Simulation summary

Task: estimate the r2SCAN meta-GGA result for the neutral point defect Ti_i in Sn3TiS8 in R-3m (24-site supercell).
Answer: maximum host-atom displacement 0.266 Å

Q: What does DFT (PBEsol) give for a thin (001)-oriented layer of IrGe (roughly 9 angstroms thick)?
A: The vacuum work function is 4.63 eV.

Q: What does DFT-LDA give for Al2GaInO6 in Cm?
A: The cell volume per atom is 10.6 Å³ per atom.

As measured, Pb2Pd (I4/mcm) has a = 6.835, c = 5.821 Å (Fe2B type).
Q: What does DFT (PBE) give for Pb2Pd in I4/mcm?
A: The lattice constant a is 7.010 Å and the cell parameter along the c axis is 5.939 Å.

Task: estimate the DFT (PBEsol) result for Ir2MoNbSi2 in Pmc21.
Answer: DOS near EF (about ±0.4 eV) 0.548 states/eV per atom, spin polarisation of the electronic states near the Fermi level 2.39 % and largest local magnetic moment (spin contribution) 0.301 Bohr magnetons

Q: What does r2SCAN meta-GGA give for Al3GaPSb3 in Pm?
A: The harmonic mean of the directional hole effective masses is 0.232 m_0.

Q: What does DFT (PBE) give for the (10-10) surface of Al2Cu in P-3m1 (12.5 Å film)?
A: The γ_surf is 1.10 J m-2.

Q: What does EAM (force field) give for a (0001) slab of ReW4 in R-3m (film thickness 13.6 Å)?
A: The γ_surf is 3.05 J m-2.

When the (110) surface of ZnS (F-43m) is measured, the ionisation energy is 7.5 eV ((110) face, photoemission).
Task: estimate the r2SCAN meta-GGA result for the (110) surface of zinc-blende ZnS in F-43m (5.7 Å film).
Answer: ionization potential 6.23 eV

As measured, C (graphene, P6/mmm) has an electron affinity of 4.6 eV (monolayer).
Q: What does DFT-LDA give for an isolated sheet of carbon in R-3m (thickness of 2 layers)?
A: The EA is 4.64 eV.

Q: What does DFT (PBE) give for Si2P2S in Cmc21?
A: The theoretical energy band gap is 1.33 eV.

Q: What does DFT (PBE) give for NiCo2Si6 in P-3m1?
A: The cell volume per atom is 12.9 Å³ per atom.

Q: What does PBE+D3(BJ) give for ordered WSe1.75Te0.25 in P3m1?
A: The lattice constant a is 3.303 Å and the cell parameter along the c axis is 25.79 Å.

Q: What does r2SCAN meta-GGA give for AlInO3 in R32?
A: The single-crystal elastic constant C44 is 88.54 GPa, the polycrystalline Poisson's ratio ν (Hill average) is 0.303, the polycrystalline P-wave velocity is 7.555 km s⁻¹, the transverse elastic wave velocity in the polycrystal is 4.018 km s⁻¹ and the ΘD (elastic) is 609.7 K.

Experimentally, bulk CaCl2 (Pnnm) has a band gap of 10.5 eV (single crystal, XPS and quantum yield).
Task: estimate the rev-vdW-DF2 result for a sheet of CaCl2 in R-3m (2 layers).
Answer: theoretical Eg^dir 5.801 eV

Q: What does HSE06 hybrid DFT give for a (001) slab of scheelite-type zirconium germanate (film thickness 7.9 Å)?
A: The theoretical Eg^dir is 5.695 eV.

Q: What does DFT (PBE) give for ordered HfSe1.5S0.5 in P-3m1?
A: The me* is 0.39 m_0.

Task: estimate the PBE0 result for AlBN2 in P-4m2.
Answer: theoretical energy band gap 5.11 eV

When MgI2 (P-3m1) is measured, a = 4.154, c = 6.862 Å (150 K, diffraction) and the density is 4.43 g/cm³ (observed density).
Task: estimate the PBE+D3(BJ) result for CdI2-type MgI2 in P-3m1.
Answer: lattice constant a 4.121 Å, cell parameter along the c axis 6.826 Å, density 4.600 g/cm^3, average nearest-neighbour interatomic distance 2.910 Å and I–neighbour distance averaged over the 3 closest atoms 2.910 Å

Q: What does BLYP give for TiVO4 in Cmmm?
A: The magnetization M is 0.17 Bohr magnetons per atom.

Task: estimate the DFT (PBEsol) result for Hf2CO in R-3m.
Answer: DOS near EF (about ±0.4 eV) 0.270 states/eV per atom

Q: What does DFT (PBEsol) give for a (001) film of Sc2InN3 (about 10 Å thick ({110} on the underlying cubic axes))?
A: The ionization potential is 3.78 eV.

Q: What does DFT (PBE) give for a (010) slab of Cu3AgCo in Imm2 (film thickness 7.3 Å)?
A: The γ_surf is 1.42 J m-2.

Task: estimate the rev-vdW-DF2 result for Fe6SSe5 in Pm.
Answer: formation energy per atom -0.34 eV/atom

Experimentally, bulk SiO2 (α-quartz, P3121) has a band gap of 8.9 eV.
Q: What does DFT-LDA give for a (0001) slab of alpha-quartz silica in P3221 (film thickness 7.3 Å)?
A: The theoretical energy band gap is 3.74 eV.

Q: What does rVV10 give for the (11-20) surface of ZnGeN2 in R3m (9.7 Å film)?
A: The ionization potential is 5.57 eV.

Q: What does PET-OMat-S (machine-learned potential) give for Zn2HgMg2Te5 in R3m?
A: The formation energy per atom is -0.55 eV/atom.

Q: What does SCAN give for titanium orthosilicate in Pmc21 (remark: doubtful: it includes the strain energy of another functional's geometry)?
A: The formation energy per atom is -3.14 eV/atom.

Q: What does DFT (PBEsol) give for a neutral H vacancy in NiH in Fm-3m (32-atom cell)?
A: The mean outward relaxation of the nearest neighbours around the defect is -0.016 Å and the maximum host-atom displacement is 0.018 Å.

Task: estimate the DFT (PBEsol) result for the point defect Sn_Sb in Na3As-type rubidium antimonide (substitution level 1/6) (remark: doubtful: the moment doesn't fit the electron count, so bands are partly filled on this k-mesh).
Answer: theoretical ε(lowest unoccupied) − ε(highest occupied) 0.000 eV

Q: What does r2SCAN meta-GGA give for the (110) surface of 3C-SiC in F-43m (9.2 Å film, hydrogen-capped)?
A: The distance between the slab's top and bottom atomic planes, not counting H is 7.690 Å and the minimum interatomic distance excluding H atoms is 1.868 Å.

Task: estimate the PBE+D3(BJ) result for an isolated sheet of 3R-indium monoselenide (1 ML).
Answer: cleaving energy 0.31 J m-2